Q: What does SG4 give for tetragonal Nb-Sn compound Nb7Sn in I4/mmm, No. 139?
A: The computed bandgap energy is 0.00 eV.

Q: What does r2SCAN give for tetragonal potassium lanthanum bromide KLaBr4 in P4/mmm, No. 123?
A: The bulk modulus K is 26 GPa.

Q: What does optPBE-vdW give for triclinic C3S8 in P-1, No. 2 (at 3 GPa)?
A: The atomic volume is 18.5 A^3/atom.
In experiments on C3S8 (P-1) at ambient pressure, the volume is 20.98 Å³/atom (diffraction).

Task: estimate the r2SCAN+rVV10 result for trigonal vanadium tungsten molybdenum selenide VWMoSe6 in P3m1, No. 156.
Answer: atomic volume 20.6 A^3/atom

Task: estimate the r2SCAN+D3(BJ) result for triclinic C28H30O2S2 in P-1, No. 2 (at 4 GPa) (remark: doubtful: the cell isn't fully relaxed).
Answer: m_e* 1.03 m0

Q: What does r2SCAN give for D022 NbAl3?
A: The E_form is -0.49 eV per atom.

Q: What does SevenNet-l3i5 (machine-learned potential) give for Mn3Pd11 in C2/m (remark: without LO-TO splitting)?
A: The top zone-centre optical mode is 230 cm^-1.

Task: estimate the PBEsol result for V2Pt3 in Cmcm.
Answer: DOS within ~0.2 eV of E_F 0.986 states/eV per atom, Voigt–Reuss–Hill shear modulus 115.3 GPa, E_VRH 302.0 GPa, Voigt-Reuss-Hill Poisson ratio ν_VRH 0.310, longitudinal sound speed in the polycrystalline material 5.078 km s⁻¹ and transverse elastic wave velocity in the polycrystal 2.666 km s⁻¹